Simulation summary

| Formula | Symmetry | Case | Theory | Result | measured |
|---|---|---|---|---|---|
| GaAlO3 | R32 | Pb substituting for Al, 1 in 8 | DFT-PBE | unit-cell parameter a 5.023 angstrom; lattice parameter c 13.53 angstrom; ⟨dNN⟩ (dopant site, 6-fold coordination) 2.282 angstrom; relative change in mean atomic volume 4.619 % | - |
| MoS3SeW | P3m1, no. 156 | Ta_W center (site 1 of 2), 1 in every 6 substituted | PBE+D3(BJ) | unit-cell parameter a 3.196 angstrom; lattice parameter c 24.41 angstrom; ⟨dNN⟩ (dopant site, 6-fold coordination) 2.494 angstrom; relative change in mean atomic volume 0.508 % | - |
| Si8Ti3Zr | Amm2, no. 38 | - | DFT-r2SCAN | unit-cell parameter a 7.176 angstrom; unit-cell parameter b 3.574 angstrom; lattice parameter c 13.89 angstrom | - |
| AlIn2Sb3 | I-4m2, no. 119 | Ga_Al center, 1 in every 5 substituted | DFT-r2SCAN | unit-cell parameter a 4.539 angstrom; lattice parameter c 19.32 angstrom; ⟨dNN⟩ (dopant site, 4-fold coordination) 2.696 angstrom; relative change in mean atomic volume -0.070 % | - |
| Cd2PS6Sb | Cm, no. 8 | - | PBE+D3(BJ) | unit-cell parameter a 6.347 angstrom; unit-cell parameter b 11.01 angstrom; lattice parameter c 6.828 angstrom; mass density 4.159 g/cm3; average distance from each atom to its closest neighbor 2.299 angstrom; angle between the a and c axes of the conventional cell 107.5 degrees | - |
| LuO7ScSi2 | C2, no. 5 | - | DFT-PBE | unit-cell parameter a 6.663 angstrom; unit-cell parameter b 8.714 angstrom; lattice parameter c 4.740 angstrom | - |
| chalcopyrite lithium gallium selenide | - | - | DFT-r2SCAN | unit-cell parameter a 5.875 angstrom; lattice parameter c 10.82 angstrom; mass density 4.174 g/cm3; average distance from each atom to its closest neighbor 2.448 angstrom; shortest nearest-neighbor distance 2.415 angstrom | a = 5.861, c = 10.728 Å (powder X-ray diffraction); LiGaSe2 (Pna21): density = 4.24 g/cm³ (single crystal, calculated from X-ray cell) |
| AlGaIn2P4 | P-4m2, no. 115 | Cd_Al center, 1 in every 4 substituted | DFT-r2SCAN | unit-cell parameter a 4.012 angstrom; lattice parameter c 11.53 angstrom; ⟨dNN⟩ (dopant site, 4-fold coordination) 2.541 angstrom; relative change in mean atomic volume 1.307 % | - |